Simulation summary

According to HISS, intermetallic Sc₃CoAg₂ [Cmmm] has a volume of 18.4 Å^3/atom. At the PET-OMat-S (machine-learned potential) level, Hf₂ZrGe₂ (hafnium zirconium germanide) [P4/mbm] shows a volume of 19.2 Å^3/atom. At the r²SCAN+D3(BJ) level, W₂NbS₂Se₂Te₂ [P3m1] shows a volume of 21.9 Å^3/atom. According to DFT (r2SCAN), NaLi₃PtO₄ (sodium lithium platinum oxide) [Cm] (Cm order with 58% unlike pairs) has a volume of 11.3 Å^3/atom. At the PET-MAD-S 1.6 (machine-learned potential) level, tetragonal YNbO₄ (+2% biaxial strain in the (001) plane) shows a volume of 12.8 Å^3/atom. Experiment gives unstrained YNbO4 (C2/c) a volume of 12.22 Å³/atom (diffraction). According to DFT (r2SCAN), Cu has a volume of 11.5 Å^3/atom. Measurements on Cu (Fm-3m) find a volume of 11.81 Å³/atom (diffraction). At the DFT (r2SCAN) level, intermetallic Sr₉Cd₄Bi₉ [Pbam] (+2% biaxial strain in the (010) plane) shows a volume of 36.0 Å^3/atom. At the vdW-DF-C09 level, CoTi₂Te₄ (cobalt titanium telluride) [C2/m] shows a volume of 22.0 Å^3/atom. According to BLYP, intermetallic Ir₅Co [Amm2] (spins parallel) (remark: doubtful) has a volume of 14.8 Å^3/atom. At the DFT (PBEsol) level, Mn₂HfTeO₈ [Cmmm] (spins ferromagnetic) shows a volume of 11.1 Å^3/atom. At the hybrid DFT (HSE06) level, chalcostibite CuSbS2 [Pnma] (at 4.5 GPa) shows a volume of 19.5 Å^3/atom. When CuSbS2 (Pnma) at ambient pressure is measured, the volume is 20.69 Å³/atom (diffraction). At the LAK level, SrLa₂SnO₆ (strontium lanthanum tin oxide) [R3̄] shows a volume of 16.0 Å^3/atom. At the DFT (PBEsol) level, intermetallic Ni₂CuSn [P4/mmm] shows a volume of 12.8 Å^3/atom. As measured, Ni2CuSn (Fm-3m) has a volume of 13.05 Å³/atom (diffraction). At the DFT (r2SCAN) level, CsHg2GaTe4 [I222] shows a volume of 40.1 Å^3/atom. At the DFT (PBEsol) level, intermetallic RhCu₅ [P2/m] shows a volume of 11.8 Å^3/atom. At the PET-OMat-S (machine-learned potential) level, BeSc₂SiN₄ [I4̄2m] shows a volume of 11.5 Å^3/atom. According to MACE-MPA-0 (machine-learned potential), HfTi₂C₄ (hafnium titanium carbide) [Immm] has a volume of 9.4 Å^3/atom. At the PET-OMat-S (machine-learned potential) level, SrCoPdO₆ (strontium cobalt palladium oxide) [P3̄1m] (-1% uniaxial strain along [0001]) shows a volume of 13.3 Å^3/atom. According to hybrid DFT (HSE06), Cs3SO4H [P-43m] (+2% uniaxial strain along [111]) has a volume of 24.4 Å^3/atom. According to PET-OMAD-S (machine-learned potential), CuAu-type CuInS₂ (+1.6% biaxial strain in the (001) plane) has a volume of 21.0 Å^3/atom. In experiments on unstrained CuInS2 (I-42d), the volume is 21.20 Å³/atom (diffraction). According to DFT (r2SCAN), HfTi4MoSi4 [P4/m] (-2.4% uniaxial strain along [110]) has a volume of 15.2 Å^3/atom. According to CHGNet 0.3.0 (machine-learned potential), U₂TlSe₆ (uranium thallium selenide) [Immm] (+2.4% biaxial strain in the (001) plane) (remark: doubtful: it relaxed to a cell whose proportions differ from the given one's by over 8%) has a volume of 27.8 Å^3/atom. Experimentally, unstrained U2TlSe6 (Immm) has a volume of 26.97 Å³/atom (100 K, diffraction). At the vdW-DF2 level, B1 LaBi shows a volume of 40.1 Å^3/atom. At the DFT (PBEsol) level, Ce₂CuRuSi₂ (cerium copper ruthenium silicide) [P4̄m2] shows a volume of 18.5 Å^3/atom.